Computed values

Compound  Symmetry  Case  observed  Method  Remark  Result
alpha-cristobalite SiO2  P41212  Sb substituting for Si, 12.5% Sb  undoped SiO2 (phase not stated): band gap 8.6 eV (bulk)  HSE06@PBE  -  calculated max. energy gap near E_F 3.309 eV; calculated HOMO-LUMO energy gap ΔE_HL 1.853 eV; total magnetization of the cell 1 μ_B; largest local spin magnetic moment μ_spin 0.184 μ_B
CdHgZn4Te6  P3m1  neutral Zn-on-Te antisite (site 5 of 6), 36-atom cell  -  PBE0@PBE  doubtful: the step to a band edge, which was taken from another method's bands, may not hold here  calculated max. energy gap near E_F 1.407 eV; calculated HOMO-LUMO energy gap ΔE_HL 1.407 eV
tetragonal MgZn₂O₃  #119  at a (001) biaxial strain of -2.4%  MgZn2O3 (alloy, P63mc): band gap 3.99 eV (film, optical transmission)  HSE06@PBE  -  calculated max. energy gap near E_F 3.240 eV; calculated HOMO-LUMO energy gap ΔE_HL 3.240 eV
tetragonal NaGaS₂  #122  Li at the Na position, site fraction 1/8  -  HSE06@PBE  -  calculated max. energy gap near E_F 3.672 eV; calculated HOMO-LUMO energy gap ΔE_HL 3.672 eV